First-principles data

| compound | symmetry | case | functional | remark | result | observed |
|---|---|---|---|---|---|---|
| monoclinic La₄PO₄Cl | C2/m, monoclinic | in the unit cell of Y₄PO₄Cl | PBE | doubtful | harmonic mean of the directional hole effective masses 0.560 mₑ | - |
| HfMoS2Te2 | P3m1 | - | SCAN | - | electronic DOS in a window of about ±0.2 eV centered on the Fermi energy 0.339 states/eV per atom | - |
| trigonal Te | - | +1% isotropic strain within the (10-10) plane | PBEsol+D3 | - | wavenumber of the lowest-lying optical phonon at the Brillouin zone centre (negative if imaginary) 66.59 cm^-1 | - |
| ABW-type CsAlSiO₄ | - | - | MACE-MPA-0 (machine-learned potential) | - | atomic volume 17.1 Å³/atom | volume 16.22 Å³/atom (diffraction) |